Calculated properties

Calculations on SnTe (tin monotelluride) (space group P63/mmc, no. 194) with DFT (PBEsol) yield a V/N of 39.0 A^3/atom. As measured, SnTe (Fm-3m) has a volume of 31.11 Å³/atom (diffraction). With r2SCAN meta-GGA, we obtain for Ti3Pd5 (space group P4/mmm) (-1.6% biaxial strain in the (110) plane) a V/N of 15.1 A^3/atom. Calculations on Ti2NbAl5 (space group Pmmm) with DFT-LDA yield a V/N of 15.3 A^3/atom. Calculations on TiTaAgC (space group R3m, no. 160) with PET-MAD-S 1.6 (machine-learned potential) yield a V/N of 14.4 A^3/atom.